Formula	Symmetry	Method	Result	measured
TaWS	P4/nmm	DFT-r2SCAN	formation energy -0.49 eV/atom	-
2H-germanium	-	DFT-r2SCAN	formation energy 0.02 eV/atom	-
La5Ge3 (0001)	P63/mcm	r²SCAN+rVV10	work function 2.28 eV	-
Ta3VP4	Pmm2	DFT-r2SCAN	shear modulus 126 GPa; Young's modulus 314 GPa	-
Na3Mg2NbO6	P6322	G0W0@r²SCAN (with r²SCAN's spin-orbit coupling added)	theoretical least direct gap by G0W0 with spin-orbit coupling 6.35 eV; theoretical excess of the least direct gap over the band gap by G0W0 with spin-orbit coupling 0.00 eV	-
PtAs2	Pa-3	r²SCAN+rVV10	volume 17.9 Å³/atom	volume 17.71 Å³/atom (diffraction)
AlRuO4	P21/c	DFT-r2SCAN	bulk modulus 235 GPa	-
PtIr2O6 (210)	P42/mnm	DFT-r2SCAN	surface energy 1.86 J/m2	-
CsY16Ni14Bi14Te4	Pm	r²SCAN+rVV10	mean surface energy of the equilibrium shape 0.48 J/m²; share of the equilibrium shape on its main form of face 74 %; flatness of the equilibrium shape 4.99; formation energy of a 5 nm particle -0.725 eV per atom	-
Y3IrO6 (0001)	R-3	r²SCAN+rVV10	surface energy 1.48 J/m2	-
cadmium tetrabromoaluminate (CdAl2Br8)	Pc	r²SCAN+U, scaled to measurement	energy of Mn²⁺'s emission from r2SCAN+U 2.07 eV	-
Ba3Al3As5	R-3c	r²SCAN+rVV10	density 4.50 g/cm³; energy above competing phases -8 meV/atom; cohesive energy 4.11 eV/atom	density 4.499 g/cm³ (rhombohedral, 200 K, from X-ray cell)